First-principles data

1. 2H-SnS2 (P-3m1), Si substituting for Sn, 16.7% Si: hybrid DFT (HSE06) calculated largest gap near E$_{F}$ 2.152 eV, calculated energy gap between occupied and unoccupied states 2.152 eV; vs expt.: SnS2 (P-3m1): band gap 2.1 eV (n-type)
2. Lu$_{2}$O$_{2}$Se (P6$_{3}$/mmc), O$_\text{i}$ (q = 0), supercell size: 30 atoms: hybrid DFT (HSE06) calculated largest gap near E$_{F}$ 2.431 eV, calculated energy gap between occupied and unoccupied states 2.431 eV
3. Na$_{2}$In$_{2}$GeSe$_{6}$ (Cc): DFT (PBEsol) calculated largest gap near E$_{F}$ 1.349 eV, calculated energy gap between occupied and unoccupied states 1.349 eV; vs expt.: band gap 2.47 eV (monoclinic)
4. YSc$_{2}$GaN$_{4}$ (Pm), Y$_\text{Ga}$ (q = 0), supercell size: 32 atoms: PBE0 calculated largest gap near E$_{F}$ 3.542 eV, calculated energy gap between occupied and unoccupied states 3.542 eV
5. 3R-YCuO$_{2}$, Bi$_\text{Cu}$, site fraction 1/13: HSE06+SOC (remark: doubtful: a hybrid seldom loses a moment, so this one has probably kept a false state from its start) calculated largest gap near E$_{F}$ 1.630 eV, calculated energy gap between occupied and unoccupied states 1.279 eV, total magnetic moment per cell 0.000 μB, maximum atom-resolved spin moment 0.000 μB; vs expt.: undoped YCuO2 (phase not stated): optical gap 3.5 eV
6. NaBaGaF$_{6}$ (P312), Cd$_\text{Na}$, site fraction 1/6: DFT (r2SCAN) calculated largest gap near E$_{F}$ 5.128 eV, calculated energy gap between occupied and unoccupied states 0.593 eV
7. Sr$_{2}$MgS$_{3}$ (P-3m1), V$_\text{S}$ (q = 0) (next to 3 Mg and 3 Sr), supercell size: 24 atoms: r2SCAN-L calculated largest gap near E$_{F}$ 1.761 eV, calculated energy gap between occupied and unoccupied states 0.536 eV
8. ordered Sb$_{2}$Se$_{1.5}$Te$_{1.5}$ (Cm), As$_\text{Te}$ (site 2 of 3), site fraction 1/9: HSE06+D3(BJ) calculated largest gap near E$_{F}$ 0.218 eV, calculated energy gap between occupied and unoccupied states 0.000 eV; vs expt.: undoped Sb2Se1.5Te1.5 (alloy): optical gap 0.09 eV (optical properties)
9. SnGeSi$_{10}$ (Pmm2), P$_\text{Si}$ (site 8 of 10), site fraction 1/20: hybrid DFT (HSE06) calculated largest gap near E$_{F}$ 0.652 eV, calculated energy gap between occupied and unoccupied states 0.000 eV
10. alpha-PbO2-type GeO2 (Pbcn), Pd substituting for Ge, 1 in 8: TPSSh calculated largest gap near E$_{F}$ 2.861 eV, calculated energy gap between occupied and unoccupied states 2.861 eV; vs expt.: undoped GeO2 (rutile, P42/mnm): band gap 4.6 eV (single crystal, spectroscopic ellipsometry)
11. SrSiO3 (Pm-3m): HISS calculated largest gap near E$_{F}$ 6.289 eV, calculated energy gap between occupied and unoccupied states 6.289 eV
12. In$_{4}$Al$_{4}$As$_{3}$Sb$_{5}$ (Fmm2), V$_\text{Al}$ (q = 0) (next to 2 As and 2 Sb), supercell size: 32 atoms: DFT (r2SCAN) calculated largest gap near E$_{F}$ 0.515 eV, calculated energy gap between occupied and unoccupied states 0.000 eV
13. SrAl$_{4}$O$_{7}$ (C2/c), Nb$_\text{Sr}$, site fraction 1/4: hybrid DFT (HSE06) calculated largest gap near E$_{F}$ 3.285 eV, calculated energy gap between occupied and unoccupied states 2.127 eV, total magnetic moment per cell 3 μB, maximum atom-resolved spin moment 1.796 μB; vs expt.: SrAl4O7 (C2/c): optical gap 5.11 eV (powder, doped with 15% Dy3+, combustion synthesis, UV absorption)
14. VMoO$_{5}$ (P4/n), Cr$_\text{V}$, site fraction 1/4: TASK calculated largest gap near E$_{F}$ 0.870 eV, calculated energy gap between occupied and unoccupied states 0.000 eV; vs expt.: undoped VMoO5 (P4/n): band gap 1.6 eV (photoacoustic spectroscopy)
15. TiMo$_{4}$S$_{8}$Se$_{2}$, freestanding sheet: HSEsol calculated largest gap near E$_{F}$ 1.095 eV, calculated energy gap between occupied and unoccupied states 0.315 eV
16. CsScHgF6 (P312): DFT (r2SCAN) calculated largest gap near E$_{F}$ 4.039 eV, calculated energy gap between occupied and unoccupied states 4.039 eV
17. CaBi$_{2}$O$_{6}$ (P4$_{2}$/mnm), V$_\text{Bi}$ (q = 0), supercell size: 36 atoms: DFT (r2SCAN) calculated largest gap near E$_{F}$ 0.372 eV, calculated energy gap between occupied and unoccupied states 0.372 eV
18. HfGeSi$_{2}$O$_{8}$ (Immm), V$_\text{O}$ (q = 0) (next to 1 Ge, 1 Hf and 1 Si), supercell size: 36 atoms: hybrid DFT (HSE06) calculated largest gap near E$_{F}$ 3.593 eV, calculated energy gap between occupied and unoccupied states 3.593 eV
19. ordered MoSe$_{1.5}$Te$_{0.5}$ (P-6m2): r2SCAN+D3(BJ) calculated largest gap near E$_{F}$ 0.647 eV, calculated energy gap between occupied and unoccupied states 0.647 eV; vs expt.: MoSe1.5Te0.5 (alloy, P63/mmc): optical gap 1.42 eV (1 layer, photoluminescence peak)
20. Mg$_{2}$CdZn$_{5}$O$_{8}$ (P3m1), V$_\text{Zn}$ (q = 0) (site 1 of 5), supercell size: 64 atoms: r2SCAN+D4 calculated largest gap near E$_{F}$ 0.488 eV, calculated energy gap between occupied and unoccupied states 0.000 eV
21. ullmannite-type IrSbSe, Ru$_\text{Ir}$, site fraction 1/8: hybrid DFT (HSE06) calculated largest gap near E$_{F}$ 1.801 eV, calculated energy gap between occupied and unoccupied states 0.000 eV
22. Ba2La2CoTe2O12 (R-3), neutral O vacancy (next to 1 Co and 1 Te), 38-atom cell: hybrid DFT (HSE06) calculated largest gap near E$_{F}$ 2.796 eV, calculated energy gap between occupied and unoccupied states 2.796 eV, total magnetic moment per cell 6 μB, maximum atom-resolved spin moment 2.694 μB
23. KHg$_{2}$AlS$_{4}$ (I222), V$_\text{K}$ (q = 0), supercell size: 32 atoms: mBEEF calculated largest gap near E$_{F}$ 2.008 eV, calculated energy gap between occupied and unoccupied states 0.000 eV
24. tetragonal BaWO$_{4}$, Ag$_\text{W}$, site fraction 1/8: hybrid DFT (HSE06) calculated largest gap near E$_{F}$ 2.072 eV, calculated energy gap between occupied and unoccupied states 1.297 eV, total magnetic moment per cell 3 μB, maximum atom-resolved spin moment 0.580 μB